BaCoO2 (P3121): calculated and measured properties

Néel temperature. Calculations give 266 K with DFT (r2SCAN), 177 K with r2SCAN+U fit to orders, Monte Carlo and 181 K with r2SCAN+U+rVV10 fit to orders, Monte Carlo. In the lab it is 335 K (by magnetic susceptibility, on a powder).

Volume. Calculations give 15.15 Å³/atom with DFT (LDA), 17.84 Å³/atom with vdW-DF2, 16.55 Å³/atom with DFT (r2SCAN), 17.43 Å³/atom with MACE-MPA-0 (machine-learned potential), 16.32 Å³/atom with r2SCAN+rVV10, 16.61 Å³/atom with r2SCAN+U+rVV10, 16.66 Å³/atom with DFT-PBE, 16.83 Å³/atom with r2SCAN+U, 16.76 Å³/atom with hybrid DFT (HSE06), 15.72 Å³/atom with DFT-PBEsol, 17.05 Å³/atom with PBE+U, 17.47 Å³/atom with PET-OMat-S (machine-learned potential) and 17.29 Å³/atom with rigid-ion Morse (force field). Experiment gives 16.62 Å³/atom (diffraction).

Lattice constant a. Calculations give 5.719 Å with DFT-PBEsol, 5.914 Å with PBE+U, 5.854 Å with DFT (r2SCAN), 5.889 Å with hybrid DFT (HSE06) and 5.619 Å with DFT (LDA). Measurements give 5.85 Å (hexagonal, BaZnO2 type).

Lattice constant c. Calculations give 6.748 Å with DFT (r2SCAN), 6.751 Å with DFT-PBEsol, 6.647 Å with DFT (LDA), 6.728 Å with hybrid DFT (HSE06) and 6.754 Å with PBE+U. Experiment gives 6.73 Å (diffraction).